Calculations on BaMnSb2O8 (space group #12) with PBEsol+DMFT yield a maximum PM-phase persistent d-shell moment of 2.944 Bohr magnetons and a maximum equal-time d-shell moment of 3.143 Bohr magnetons. With DFT-LDA, we obtain for C4MnNS5 (space group #15) (at p = 4 GPa) (remark: doubtful) a me* of 2.55 m_0. Calculations on Mg3Pd4Ga2 (space group P-3m1) (+1.2% biaxial strain in the (0001) plane) with r2SCAN meta-GGA yield a DOS near EF (about ±0.2 eV) of 0.342 states/eV per atom and an average in-plane stress (σxx + σyy)/2 (tensile > 0) of 2.640 GPa. Calculations on Ti4GaAlN2 (space group P-6m2) with r2SCAN meta-GGA yield a volume of 13.0 Å³ per atom. Calculations on AuIn3As2Se2 (space group #115) with r2SCAN meta-GGA yield a calculated E_gap of 0.00 eV. Calculations on Sc5PdAl4 (space group #123) with DFT (PBEsol) yield a C44 of 75.24 GPa and a VRH Poisson's ratio of 0.303. Calculations on Pd2TeSe6 (space group #162) with DFT (PBEsol) yield a lowest ω_opt(Γ) (< 0 if imaginary) of 62.25 cm⁻¹. With r2SCAN meta-GGA, we obtain for TaRh (space group Pm-3m) (on the lattice of ScRh) an extinction coefficient k at 589 nm of 1.530 and an index of refraction n for 193 nm light of 1.201. Calculations on Ni4In (space group #74) with r2SCAN meta-GGA yield a volume of 12.3 Å³ per atom. With r2SCAN meta-GGA, we obtain for V4CrRu (space group #123) a ρ_calc of 7.677 g/cm³, a mean NN distance of 2.547 Å, a unit-cell edge length a of 2.942 Å, a unit-cell edge length c of 8.916 Å and an average distance from the Cr site to its 8 nearest neighbors of 2.517 Å. With PET-MAD-S 1.6 (machine-learned potential), we obtain for MgTl2CdF6 (space group #123) a Hill-averaged shear modulus GH of 27.99 GPa, an isotropic Young's modulus in the Voigt–Reuss–Hill (VRH) scheme of 74.24 GPa, a C11 of 126.2 GPa, a C12 of 45.72 GPa, a C13 of 44.30 GPa and a C33 of 120.2 GPa. Calculations on Sc2InGa2N5 (space group R3m) (at 6 GPa) with MACE-MPA-0 (machine-learned potential) yield a volume of 10.8 Å³ per atom. With HSE03, we obtain for Pt5Si3 (space group #55) a DOS near EF (about ±0.4 eV) of 0.235 states/eV per atom. Calculations on ScMn2Al4 (space group #139) (using the ScMn2Ga4 cell parameters) with PBEsol+DMFT yield a maximum PM-phase persistent d-shell moment of 1.962 Bohr magnetons and a maximum equal-time d-shell moment of 2.673 Bohr magnetons. With DFT (PBEsol), we obtain for fct CoPt a unit-cell edge length a of 2.656 Å, a unit-cell edge length c of 3.669 Å, a ρ_calc of 16.30 g/cm³, a mean NN distance of 2.625 Å, a min. Pt–1NN distance of 2.625 Å and a distance from platinum to the furthest atom in its first coordination sphere of 2.656 Å. As measured, it has a = 2.691, c = 3.684 Å (diffraction). As measured, CoPt (phase not stated) has a density of 15.7 g/cm³ (X-ray density). With HSE06 hybrid DFT, we obtain for Mg3WN4 (space group #12) a me* of 1.19 m_0.